First-principles data

monoclinic ordered Ge<sub>0.4</sub>Si<sub>0.6</sub> (C2/m), biaxially strained by +1.2% in the (001) plane by GGA-PBEsol (remark: doubtful: the gap is so narrow that the bands may be inverted) -> CBM effective mass 0.25 m₀
HfWZr2Si4 (Pm), -2% uniaxial strain along [010] by GGA-PBE -> electronic DOS in a window of about ±0.2 eV centered on the Fermi energy 0.436 states/eV per atom
trigonal TiSiC<sub>2</sub> (P3m1), -0.5% [0001] uniaxial strain by HSE -> calculated E<sub>g</sub> 1.68 eV
cubic Ta (Im-3m), at 4.5 gigapascals by GGA-PBEsol -> volume per atom 17.3 A^3/atom [lab value: Ta (Im-3m) at ambient pressure: volume = 18.01 Å³/atom (diffraction)]